Calculated properties

MoAl$_3$Cu$_2$ in P4/mmm / PET-MAD-S 1.6 (machine-learned potential) (remark: without LO-TO splitting) / highest-frequency Γ mode without LO–TO splitting 314 1/cm
TeSe$_2$ in C2 / rVV10 (remark: without LO-TO splitting) / highest-frequency Γ mode without LO–TO splitting 167 1/cm
BaF6Sn in R-3m / PBEsol (remark: without LO-TO splitting) / highest-frequency Γ mode without LO–TO splitting 565 1/cm
BeZn$_2$STe$_2$ in P6$_3$mc, -1.5% biaxial strain parallel to (11$\bar{2}$0) / PET-OMAD-S (machine-learned potential) (remark: without LO-TO splitting) / highest-frequency Γ mode without LO–TO splitting 582 1/cm
Cr2GaB in P63/mmc / HSE06 (remark: without LO-TO splitting) / highest-frequency Γ mode without LO–TO splitting 741 1/cm
RbNa$_2$H$_3$ in Immm, lattice parameters set to CsNa$_2$H$_3$ values / r2SCAN (remark: without LO-TO splitting) / highest-frequency Γ mode without LO–TO splitting 925 1/cm
CuAgSi2N2O2 in Pm / r2SCAN (remark: without LO-TO splitting) / highest-frequency Γ mode without LO–TO splitting 1157 1/cm
RbMgSbI$_6$ in P312, at a pressure of 4 GPa / BEEF-vdW (remark: without LO-TO splitting) / highest-frequency Γ mode without LO–TO splitting 229 1/cm
ordered AlP$_{0.5}$Sb$_{0.5}$ in Pmc2$_1$ / r2SCAN (remark: without LO-TO splitting) / highest-frequency Γ mode without LO–TO splitting 420 1/cm
HgTe in F-43m, -3% biaxial strain in the (001) plane / BEEF-vdW (remark: without LO-TO splitting) / highest-frequency Γ mode without LO–TO splitting 99 1/cm; vs observed: HgTe (zinc blende, F-43m): highest zone-centre phonon = 116 cm⁻¹ (film, 1.5 K, resonant Raman scattering)
Cs2LaBiTe4 in P2/m / r2SCAN+D4 (remark: without LO-TO splitting) / highest-frequency Γ mode without LO–TO splitting 139 1/cm
Cd$_2$Hg$_2$ZnS$_5$ in R3m, +1.5% biaxial strain parallel to (0001) / Stillinger-Weber (force field) (remark: without LO-TO splitting) / highest-frequency Γ mode without LO–TO splitting 439 1/cm
ordered Ge$_{0.25}$Si$_{0.75}$ in I$\bar{4}$2d, uniaxial strain ε = -3% along [100] / PBEsol (remark: without LO-TO splitting) / highest-frequency Γ mode without LO–TO splitting 497 1/cm; vs observed: Ge0.25Si0.75 (diamond-type random alloy, Fd-3m): highest zone-centre phonon = 502 cm⁻¹ (film, 300 K, Raman scattering)
Ta$_8$AlGaGe$_2$ in P422, +2.4% biaxial strain parallel to (001) / r2SCAN (remark: without LO-TO splitting) / highest-frequency Γ mode without LO–TO splitting 435 1/cm
SnMg$_3$SeTe$_3$ in Pmm2 / SevenNet-l3i5 (machine-learned potential) (remark: without LO-TO splitting) / highest-frequency Γ mode without LO–TO splitting 231 1/cm
In3Al2P4Sb in Imm2, +1.6% uniaxial strain along [100], other dimensions held / r2SCAN (remark: without LO-TO splitting) / highest-frequency Γ mode without LO–TO splitting 402 1/cm